Calculated properties

keutschite (AgCu2AsS4)
functional: PET-OMAD-S (machine-learned potential)
compression modulus: 76 GPa

In2Te3 (space group No. 167)
functional: HSE06
computed VBM–CBM gap: 0.00 eV
expt.: In2Te3 (sphalerite, high-temperature, F-43m): band gap 1.0 eV (298 K, approximate)

Mg5Se2Te3 (space group I-4m2), +1.6% uniaxial strain along [001], other dimensions held
functional: HSEsol
computed smallest direct gap: 2.826 eV

Mg4ZnO5 (space group I4/mmm)
functional: PET-OMat-S+D3(BJ) (machine-learned potential)
compression modulus: 166 GPa

La3YO6 (space group No. 156)
functional: r²SCAN
remark: without LO-TO splitting
highest-frequency Γ mode without LO–TO splitting: 541 1/cm

Ba3HfZr2O9 (space group No. 164)
functional: GW (G0W0@r2SCAN)
computed VBM–CBM gap: 4.94 eV

ordered Sc0.4In0.2Al0.4N (space group No. 12), +2% equibiaxial strain in (001), other strain components zero
functional: HISS
computed smallest direct gap: 3.838 eV

In3NAsSb (space group No. 156), -1% [1-100] uniaxial strain
functional: r²SCAN
remark: doubtful
e-ph coupling constant: 0.333
electronic mean free path at T = 300 K: 7.195 nm

MgTe (space group No. 136)
functional: PBEsol
cell parameter a: 7.762 angstrom
lattice constant c: 4.630 angstrom
ρ_calc: 3.617 g/cm³
average nearest-neighbor distance ⟨d_NN⟩: 2.773 angstrom
minimum distance from Mg to its nearest neighbors: 2.773 angstrom
longest center-to-vertex distance in the Mg coordination polyhedron: 2.807 angstrom
expt.: MgTe (hexagonal, P63mc): density 3.86 g/cm³

Na2Ca2SbBi (space group No. 99)
functional: PBEsol+D3(BJ)
volume per atom: 32.3 A^3/atom

rock-salt HfN, -0.8% [111] uniaxial strain
functional: HSE06
volume per atom: 11.5 A^3/atom
expt.: unstrained HfN (Fm-3m): volume 11.53 Å³/atom (diffraction)

ordered Ta0.25Nb0.75As0.5P0.5 (space group No. 8), -3.6% equibiaxial strain in (001), other strain components zero
functional: r²SCAN
E_strain: 61.47 meV atom⁻¹
mean biaxial stress (tension positive): -17.75 GPa

Nb4S7Se (space group Cm)
functional: r²SCAN
density of states N(E) averaged over approximately E_F ± 0.4 eV: 0.632 states/eV per atom

ordered CdSe0.2Te0.8 (space group No. 160), keeping the Hg5SeTe4 lattice
functional: r²SCAN
computed smallest direct gap: 0.817 eV
expt.: unstrained CdSe0.2Te0.8 (alloy, F-43m): band gap 1.43 eV (photoluminescence)

ZnAlPO (space group No. 29)
functional: r²SCAN
static dielectric constant: 11.7

Zr4RhGe (space group No. 97)
functional: PET-OMAD-S (machine-learned potential)
isotropic shear modulus μ (Hill approximation): 38.20 GPa
aggregate Young's modulus Y (VRH): 103.7 GPa
elastic constant C11: 173.0 GPa
elastic constant C12: 101.9 GPa
elastic constant C13: 93.30 GPa
elastic constant C33: 166.5 GPa

CaAg2SiTe4 (space group No. 121)
functional: r²SCAN
ΔE_f: -0.50 eV/atom

InAl3P3As (space group P3m1)
functional: MACE-MPA-0 (machine-learned potential)
remark: without LO-TO splitting
highest-frequency Γ mode without LO–TO splitting: 432 1/cm

ordered In0.5Al0.25Ga0.25Se (space group No. 5)
functional: r²SCAN
conduction-band effective mass: 0.30 m0

PGaO2S (space group P4mm)
functional: r2SCAN+D3(BJ)
volume per atom: 13.4 A^3/atom

NbNi2 (space group No. 63), +1.6% equibiaxial strain in (001), other strain components zero
functional: LDA
density of states N(E) averaged over approximately E_F ± 0.2 eV: 0.789 states/eV per atom

Cs2SrCdCl6 (space group No. 225)
functional: PET-MAD-S 1.6+D3(BJ) (machine-learned potential)
compression modulus: 29 GPa

Sb4AlNAs4 (space group No. 82), +0.5% [110] uniaxial strain
functional: r²SCAN
computed VBM–CBM gap: 0.00 eV

NaAlSe2 (space group C2/c), +0.8% biaxial strain in the (001) plane
functional: HSE06
cell parameter a: 8.833 angstrom
unit-cell parameter b: 9.429 angstrom
lattice constant c: 6.222 angstrom
ρ_calc: 3.326 g/cm³
average nearest-neighbor distance ⟨d_NN⟩: 2.534 angstrom
minimum distance from Al to its nearest neighbors: 2.399 angstrom

ordered AlAs0.25Sb0.75 (space group No. 156)
functional: GW (G0W0@PBE)
computed smallest direct gap: 0.976 eV

monoclinic As2Se3, +2.25% equibiaxial strain in (010)
functional: HSE12
computed smallest direct gap: 2.523 eV
expt.: unstrained As2Se3 (phase not stated): smallest direct gap 2.2 eV (single crystal, optical absorption and photoconduction)

In2NAs (space group No. 160)
functional: PET-OMAD-S (machine-learned potential)
volume per atom: 21.3 A^3/atom

Cu2CaGeTe4 (space group No. 121)
functional: r²SCAN
volume per atom: 30.4 A^3/atom

Al2CO (space group P-4m2), +1% biaxial strain in the (001) plane
functional: RS-DDH
computed VBM–CBM gap: 2.36 eV

ordered BaHf0.5Zr0.5N2 (space group No. 82)
functional: r²SCAN
computed VBM–CBM gap: 2.65 eV

KLi2Bi (space group No. 166)
functional: PBEsol+D3
remark: doubtful: it includes the strain energy of another functional's geometry
ΔE_f: -0.49 eV/atom

Bi2S3 (space group R-3c)
functional: DD-PBE0
computed smallest direct gap: 1.813 eV
expt.: Bi2S3 (Pnma): smallest direct gap 1.7 eV (electrodeposited film)